DFT results

compound	symmetry	system	experimental value	method	result
lithium orthovanadate	Pmn21, No. 31	-	optical gap = 3.87 eV (single crystal, UV-visible transmission edge)	r2SCAN	calculated minimum direct band gap 4.385 eV
half-Heusler HfNiSi	-	uniaxial strain ε = +1.5% along [001]	-	PBEsol	mean atomic volume 16 A^3/atom
MnCoPd3Ni3	P-4m2	-	-	MS2	density of states within about 0.2 eV of the Fermi energy 0.524 states/eV per atom; spin polarization near the Fermi level -44.09 %; max. atomic spin moment ms 3.919 μB
Al7Co	Pmmm, No. 47	+1.5% equibiaxial strain in (001)	-	LDA	density of states within about 0.2 eV of the Fermi energy 0.349 states/eV per atom; strain energy per atom 4.009 meV/atom; average in-plane stress (tensile positive) 2.949 GPa